DFT results

When the (11-20) surface of ordered Cd0.5Zn0.5Se (P3m1, trigonal) (t_film = 8.3 Å) is calculated with r²SCAN, the ionization potential is 6.11 eV.

When a sheet of PtTe2 is calculated with GGA-PBEsol, the ionization potential is 4.77 eV.

When a sheet of ordered GeS0.5Se0.5 (P2_1/m, monoclinic) (N = 3 layers) is calculated with rev-vdW-DF2, the ionization potential is 4.88 eV. As measured, GeS0.5Se0.5 (alloy, Pnma) has an ionisation energy of 5.6 eV (XPS).

When a sheet of SnBiSbSe4 (R3m, rhombohedral) (N = 2 layers) is calculated with rev-vdW-DF2 (remark: doubtful), the ionization potential is 5.57 eV.

When the (11-20) surface of PbMgSSe (R3m, rhombohedral) (t_film = 6.0 Å) is calculated with HSE06@PBE, the ionization potential is 4.88 eV.

We ran r²SCAN on the (001) surface of rock-salt ZnO (Fm-3m) (12.8 Å film) and found that its ionization potential is 5.26 eV. Measurements on ZnO (P63mc) find an ionisation energy of 7.82 eV (photoemission threshold).

When the (110) surface of zinc-blende CdSe (F-43m, cubic) (t_film = 4.4 Å) is calculated with GGA-PBE, the ionization potential is 5.75 eV. Experiment gives CdSe (phase not stated) an ionisation energy of 6.62 eV (single crystal, (110) face, 1x1 surface).

We ran LDA on Ge(B) in a sheet of BN (1 of 16 replaced) (remark: doubtful) and found that its ionization potential is 5.17 eV.

We ran LDA on the (010) surface of SnS (Pnma) (10.0 Å film) and found that its ionization potential is 5.21 eV. In experiments on SnS (Pnma), the ionisation energy is 4.71 eV (single crystal, 300 K, XPS).

When a sheet of Sn2PtS2Se4 (Cm, monoclinic) (N = 2 layers) is calculated with PBE+D3(BJ) (remark: doubtful), the ionization potential is 5.66 eV.

We ran PBE+D3(BJ) on the (11-20) surface of MgSiN2 (R3m, rhombohedral) (t_film = 7.7 Å) and found that its ionization potential is 4.85 eV.

We ran r²SCAN on the (110) surface of rutile TiO2 (P4_2/mnm, tetragonal) (t_film = 13.0 Å) and found that its ionization potential is 7.71 eV. Experimentally, it has an ionisation energy of 8.2 eV ((110) face).